1. WNbSSe3, two-dimensional structure: r2SCAN (remark: doubtful: it includes the strain energy of another functional's geometry) formation energy -0.8 eV/atom
2. trigonal B3AlN2As2 in P3m1: PBEsol formation energy -0.2 eV/atom
3. thortveitite-type Cd2As2O7 in C2/m: LDA volume 13 Å³/atom [lab value: volume 13.55 Å³/atom (293 K, diffraction)]
4. rhombohedral ordered In0.4Ga0.4Al0.2P in R3m, 0.5 GPa: GFN1-xTB (tight binding) volume 23 Å³/atom
5. monoclinic RuIrO4 in P21/c: PBEsol formation energy -1.0 eV/atom
6. η2-AlCu, +2.4% biaxial strain parallel to (100): PET-OMat-S (machine-learned potential) energy relative to the unstrained cell 10.24 meV/atom, mean in-plane stress, positive in tension 4.709 GPa
7. Ga3P2Sb in I-4m2, -4.5% biaxial strain in the (110) plane: PBEsol volume 22 Å³/atom
8. TaNbO5 in Pmn21, -3% uniaxial strain along [001]: PBEsol volume 14 Å³/atom
9. tetragonal SrAu2As2 in P4/nmm: SevenNet-l3i5 (machine-learned potential) (remark: without LO-TO splitting) highest zone-center phonon 184 cm-1
10. hexagonal close-packed Al: PBEsol lowest optical phonon at the zone centre (negative if imaginary) 137.3 cm⁻¹
11. TaVO5 in Pm, at 15 GPa: PBE (remark: doubtful) electron effective mass 1.16 m_e
12. orthorhombic TaAg in Cmmm: PBE lowest optical phonon at the zone centre (negative if imaginary) -32.20 cm⁻¹
13. MgPbO2, two-dimensional structure, biaxial in-plane strain ε = -1.5%: PBE0@PBE (remark: doubtful) ionization potential 5.5 eV
14. cubic Sr2CrReO6 in Fm-3m, +2.4% biaxial strain parallel to (110): PBEsol (remark: doubtful) density 7.143 g/cm³, mean distance to the nearest neighbour 2.081 Å, shortest distance from Cr to its first shell of neighbours 1.913 Å, longest distance from Cr to its first shell of neighbours 1.968 Å, strain normal to the (110) plane -2.095 %
15. monoclinic ordered Hf0.5Zr0.5Cl4 in P2, -0.75% biaxial strain parallel to (001): GLLB-SC theoretical smallest direct gap 6.040 eV
16. rhombohedral LiFe6SnGe3 in R3m: PBE magnetic moment 1.1 μB/atom